Simulation summary

Zn2GeSiAs4 (C2), start: r²SCAN by GW (G₀W₀@r²SCAN) => theoretical band gap 1.67 eV
AgAlWO5 (Cc) by HSE06 hybrid DFT => theoretical band gap 3.63 eV
K2TeCl4 (P4/mmm) by r2SCAN meta-GGA => theoretical band gap 1.42 eV
RhSn3PO4 (R3) by HSE06 hybrid DFT => theoretical band gap 1.02 eV
indium thioiodide (InSI) (Pmmn) by DD-RSH-CAM with spin-orbit coupling => theoretical band gap 2.64 eV
rubidium calcium trichloride (RbCaCl3) (R-3c) by G0W0 with spin-orbit coupling => theoretical band gap 8.51 eV
Cs2Au (Cmcm) by r2SCAN meta-GGA => theoretical band gap 0.00 eV
ordered Na0.5Li2.5Sb (P-4m2) by r2SCAN meta-GGA => theoretical band gap 1.05 eV
CsLuMgS3 (Cmcm) by DD-r²SCANH with spin-orbit coupling => theoretical band gap 4.70 eV
bismuth copper oxysulfide (BiCuOS) (P4/nmm) by HSE06 hybrid DFT => theoretical band gap 1.43 eV; vs measured: band gap = 1.1 eV (tetragonal ZrCuSiAs type, powder, 300 K, UV-Vis diffuse reflectance)
Na2CdTiS4 (I-4) by HSE06 hybrid DFT => theoretical band gap 2.89 eV
Li6BeO4 (Cmcm) by HSE06 hybrid DFT => theoretical band gap 7.07 eV
MgHg2MnTe4 (I-42m) by HSE06 hybrid DFT => theoretical band gap 1.39 eV
rock salt zirconium monosulfide, no spin by r2SCAN meta-GGA => theoretical band gap 0.00 eV; vs measured: ZrS (NaCl type, Fm-3m): band gap = 0 eV (a metal, no gap)
LaAgNb4O12 (P2) by HSE06 hybrid DFT => theoretical band gap 3.22 eV
tungsten(V) oxytribromide (WOBr3) (C2/m), no spin by r2SCAN meta-GGA => theoretical band gap 0.73 eV